Calculated properties

alpha-IrV by PET-OMATPES (a learned potential that was trained on r2SCAN), at its own relaxed structure and not DFT's => volume 13.6 A^3/atom [measured: volume = 13.67 Å³/atom (diffraction)]
RbC8 [Fddd] by LAK => volume 13.6 A^3/atom
CdCs2Ge3S8 [P2_12_12_1] by HSEsol => unit-cell edge length a 7.415 Å, unit cell dimension b 12.926 Å, cell length c 16.990 Å [measured: a = 7.419, b = 12.51, c = 17.084 Å (293 K, diffraction, on the paper's own axes)]
C15 Co2Ta [Fd-3m] by OFR2 => unit-cell edge length a 6.652 Å [measured: a = 6.761 Å (C15, 298 K)]
AlGdO3 perovskite [Pnma] by optB86b-vdW => volume 10.4 A^3/atom [measured: volume = 10.38 Å³/atom (295 K, diffraction)]
Br2Ti [P-3m1] by GGA-PBE => volume 29.2 A^3/atom
rock-salt CsF [Fm-3m] by BEEF-vdW, with its ensemble's spread => formation energy from the elements -2.79 eV atom⁻¹ [measured: formation enthalpy = -554.7 kJ/mol (298 K)]
tetragonal rutile O2Sn by revPBE (remark: the highest polar mode's) => TO phonon frequency at Γ 533 cm^-1
RbCuZrSe3 [Cmcm] by optB88-vdW => formation energy from the elements -1.20 eV atom⁻¹
Br6TeTl2 [P4/mnc] by GGA-PBE => unit-cell edge length a 7.590 Å, cell length c 11.299 Å [measured: a = 7.468 Å (X-ray powder diffraction)]
CuRb2S4V [Fddd] by r2SCANh => formation energy from the elements -1.24 eV atom⁻¹
AuEuSb [P6_3/mmc] by r2SCANh => formation energy from the elements -1.03 eV atom⁻¹
chalcopyrite As2CdSi by PBE+D3 (remark: of the electrons alone, at long wavelengths) => refractive index n 3.66, optical anisotropy Δn 0.00862
rhombohedral BiI3 by revTPSS (remark: it relaxed far from the starting structure) => volume 56.7 A^3/atom [measured: volume = 42.23 Å³/atom (diffraction)]
KEuPSe4 [P21/m] by rVV10 => magnetization M 0.98 μB/atom
cubic vacancy-ordered double perovskite I6Rb2Te by GGA-PBEsol => volume 42.5 A^3/atom